According to CHGNet 0.3.0+D3(BJ) (machine-learned potential), 4H-zinc sulfide [#186] (+3% biaxial strain in the (0001) plane) has a volume per atom of 20.2 Å³/atom. In experiments on unstrained ZnS (4-layer polytype, P63mc), the volume is 19.81 Å³/atom (diffraction). According to WC, PdS2 [Pa-3] (on the lattice of PdSe2) has a N(E) within ~0.4 eV of EF of 0.616 states/eV per atom. According to rSCAN, a sheet of VSe2 has an E_vac − E_CBM of 5.31 eV. At the PBE level, beta-NaFeO2-type zinc germanium nitride shows a hole eff. mass (directional harmonic avg.) of 0.447 m0. According to PET-OMAD-S (machine-learned potential), LiBaLaTeO6 [#216] (at 16 GPa) has a volume per atom of 11.7 Å³/atom. At the PW91 level, Ti3Mo3C4Si2 [#156] (+1.6% biaxial strain in the (0001) plane, other dimensions held) shows a N(E) within ~0.4 eV of EF of 0.513 states/eV per atom. According to CHGNet 0.3.0+D3(BJ) (machine-learned potential), half-Heusler yttrium palladium bismuthide has a volume per atom of 24.4 Å³/atom. At the rVV10 level, BN (boron nitride) [#194] (-1% biaxial strain in the (0001) plane) shows an energy difference ΔE with respect to the unstrained lattice of 6.165 meV atom⁻¹ and an average in-plane normal stress (+ tensile, − compressive) of -11.03 GPa. At the PET-MAD-S 1.6 (machine-learned potential) level, LiScF4 (lithium scandium tetrafluoride) [#166] shows a volume per atom of 11.0 Å³/atom. According to PBE, AlBP2 [#156] has a B0 of 102 GPa. At the PBEsol level, Zr2Nb3CN4 [#71] shows a density ρ of 7.925 g/cm3, an average distance from each atom to its closest neighbor of 2.204 Å, a unit cell dimension a of 3.157 Å, a b-axis lattice constant of 4.439 Å, a lattice constant c of 15.82 Å and an average nearest-neighbor distance at the 6-coordinate Zr site of 2.237 Å. According to PBEsol, Fe3Co4PtNi4 [#25] has a volume per atom of 11.1 Å³/atom. At the PBEsol level, Ba2ZrTiO6 [Fm-3m] (+2% biaxial strain in the (001) plane) (remark: without LO-TO splitting) shows a highest Γ-point phonon frequency of 755 1/cm. At the optB88-vdW level, B2 InY shows a volume per atom of 26.6 Å³/atom. When it is measured, the volume is 27.65 Å³/atom (diffraction). According to r2SCAN, Ta3AlC2 [#194] (+2% uniaxial strain along [0001]) has a unit cell dimension a of 3.077 Å, a lattice constant c of 19.58 Å, a density ρ of 12.28 g/cm3, an average distance from each atom to its closest neighbor of 2.314 Å, a shortest bond length from Al to its first coordination sphere of 2.892 Å and a largest Al–ligand distance in the first coordination shell of 3.077 Å. As measured, unstrained Ta3AlC2 (MAX phase, P63/mmc) has a = 3.09, c = 19.15 Å. As measured, unstrained Ta3AlC2 (P63/mmc) has a density of 12.2 g/cm³ (theoretical density from lattice parameters). At the r2SCAN level, PdP2 (palladium diphosphide) [#15] (+1.5% biaxial strain in the (001) plane) (remark: without LO-TO splitting) shows a highest Γ-point phonon frequency of 454 1/cm. At the PBEsol level, Sr2Cu3InO7 [#47] (at 8 GPa) shows a volume per atom of 11.6 Å³/atom. According to PBEsol, MgCrO3 [Pm-3m] has an E_form of -1.91 eV atom⁻¹. According to PET-OMat-S (machine-learned potential), GdB6 (gadolinium hexaboride) [#221] has a volume per atom of 9.9 Å³/atom. When it is measured, the volume is 9.93 Å³/atom (diffraction). According to MEAM (force field), Fe2Co3Ni3 [P-4m2] (-0.5% biaxial strain in the (001) plane) has an energy difference ΔE with respect to the unstrained lattice of 0.474 meV atom⁻¹ and an average in-plane normal stress (+ tensile, − compressive) of -1.358 GPa. According to LDA, Si3C [R3m] (-3% uniaxial strain along [1-100]) has a N(E) within ~0.2 eV of EF of 0.221 states/eV per atom, a mean Fermi velocity ⟨vF⟩ of 8.554 10⁵ m/s, an energy difference ΔE with respect to the unstrained lattice of 4.592 meV atom⁻¹ and a uniaxial stress (tension positive) of -4.286 GPa. At the PW91 level, zinc-blende aluminum nitride shows a volume per atom of 10.7 Å³/atom. In experiments on AlN (P63mc), the volume is 10.43 Å³/atom (diffraction). At the PBEsol level, LiAuCl2 [R-3m] (at 9 GPa) shows a volume per atom of 15.9 Å³/atom. At the PBEsol+D3 level, CsCdI2Br [#47] (+2.4% uniaxial strain along [010]) shows a volume per atom of 37.3 Å³/atom.